{"formula": "CsK2F3", "sg": "P-3m1", "xc": "DFT-LDA", "mean electronic relative permittivity": 2.200, "long-wavelength refractive index (mean over directions)": 1.483, "birefringence (extraordinary less ordinary index)": -0.015}
{"formula": "hexagonal La2O3", "case": "+3% uniaxial strain parallel to [11-20]", "xc": "HSE06 hybrid DFT", "calculated band gap [eV]": 5.22, "lab value": "unstrained La2O3 (P-3m1): band gap 5.4 eV"}
{"formula": "D022 VPt3", "sg": "I4/mmm", "case": "-0.75% uniaxial strain along [110]", "xc": "HSE06 hybrid DFT", "net moment [μB per atom]": 0.31, "lab value": "unstrained VPt3 (I4/mmm): saturation moment per atom 0.025 μB (4.2 K, high-field magnetization to 150 kOe)"}
{"formula": "KInC2O6", "sg": "R-3", "case": "(0001)-plane biaxial strain: +0.8%", "xc": "evGW0@r²SCAN", "calculated smallest direct gap [eV]": 7.533}